Task: estimate the PET-MAD-S 1.6+D3(BJ) (machine-learned potential) result for beta-AlGaO3 (space group C2/m).
Answer: volume 9.8 Å³ per atom

Q: What does CHGNet 0.3.0 (machine-learned potential) give for the (0001) face of alpha-La (6.1 Å thick)?
A: The surface energy is 0.43 J/m².

Q: What does DFT-PBEsol give for CdHg<sub>6</sub>Se<sub>2</sub>Te<sub>5</sub> (space group R3m)?
A: The energy of formation is -0.20 eV per atom.

Task: estimate the DFT-r2SCAN result for the (0001) face of bismuth oxide Bi<sub>2</sub>O<sub>3</sub> (space group R-3c) (6.9 Å thick) (remark: doubtful: it includes the strain energy of another functional's geometry).
Answer: surface energy 0.44 J/m²

Task: estimate the MACE-MPA-0 (machine-learned potential) result for Eu<sub>4</sub>Se<sub>3</sub>S (space group Pm-3m).
Answer: energy of formation -2.07 eV per atom

Task: estimate the DFT-PBEsol result for a Mg-for-Cu substitution (site 1 of 2) in copper indium gallium selenide Cu<sub>2</sub>InGaSe<sub>4</sub> (space group I-4) (1 of 8 replaced).
Answer: substitution energy -0.84 eV

Task: estimate the DFT-PBEsol result for η-AuSn<sub>4</sub> (space group Ccce).
Answer: volume 25.4 Å³ per atom
Experiment gives AuSn4 (Aea2) a volume of 24.84 Å³/atom (diffraction).

Q: What does PBE+D3(BJ) give for a sheet of WReS4 (space group Cm) (2 layers)?
A: The density of states within about 0.2 eV of the Fermi level is 0.468 states/eV per atom.

Q: What does DFT-PBE give for the (11-20) face of Ir-Pt-Al compound IrPtAl<sub>3</sub> (space group P3m1) (4.2 Å thick)?
A: The work function is 4.63 eV.

Task: estimate the PBEsol+D3(BJ) result for the (0001) face of rh-In<sub>2</sub>O<sub>3</sub> (7.2 Å thick).
Answer: ionization potential 7.26 eV
Experiment gives In2O3 (Ia-3) an ionisation energy of 8.15 eV.

Q: What does DFT (LDA) give for Cd2Zn2SnGeO8 (space group Pmm2)?
A: The mean electron mass is 0.18 electron masses.

Q: What does DFT-PBEsol give for Y<sub>2</sub>VPO<sub>8</sub> (space group I-4m2)?
A: The energy of formation is -3.14 eV per atom.